Calculated properties

With r2SCAN, we obtain for a (20-21) slab of chromium dinitride (space group #194) (ISPIN = 1) a surface formation energy of 2.93 J m⁻². With r2SCAN, we obtain for Cs2Li3GaO4 (space group Ibam) a formation energy of -1.92 eV atom⁻¹. Calculations on stannite GaZn2CuSe4 (space group #121) with AFQMC on cohesion (with the RPA's size correction) yield an AFQMC cohesive energy of 3.227 eV atom⁻¹ and a correlation fraction of the cohesive energy (E_coh^corr/E_coh) of 43 %. Calculations on a (110) slab of NbCaO4 (space group #2) with r2SCAN yield a surface formation energy of 0.63 J m⁻². With r2SCAN, we obtain for CoMn2 (space group #139) a volume of 12.6 Å³/atom. With r2SCAN, we obtain for ZrInSn (space group I41/amd) an elastic shear modulus of 45 GPa and an E-modulus of 116 GPa. Calculations on a (010) slab of AlMgON (space group #29) with r2SCAN yield an E_vac − E_VBM of 4.22 eV. Calculations on Ir2Ac (space group #227) with r2SCAN yield an elastic shear modulus of 61 GPa and an E-modulus of 163 GPa. Calculations on Al2Sr3Ge2 (space group #71) with r2SCAN yield a ρ_calc of 3.87 g/cm3, a formation energy with respect to competing phases of -55 meV/atom, a cohesive energy (E_coh) of 3.51 eV atom⁻¹ and a total DOS at the Fermi energy of 0.27 per eV per atom. Calculations on manganese titanate (space group #161) with r2SCAN+U yield a volume of 10.8 Å³/atom. Experimentally, MnTiO3 (R-3) has a volume of 10.89 Å³/atom (diffraction). Calculations on PZT 20/80 (space group #35) with r2SCAN+rVV10 yield a ρ_calc of 7.93 g/cm3, a formation energy with respect to competing phases of 9 meV/atom and a cohesive energy (E_coh) of 5.99 eV atom⁻¹. Calculations on chalcopyrite zinc tin phosphide (space group #122) with G0W0 with spin-orbit coupling yield a calculated band gap of 1.64 eV. Experimentally, it has a band gap of 1.66 eV (298 K, direct).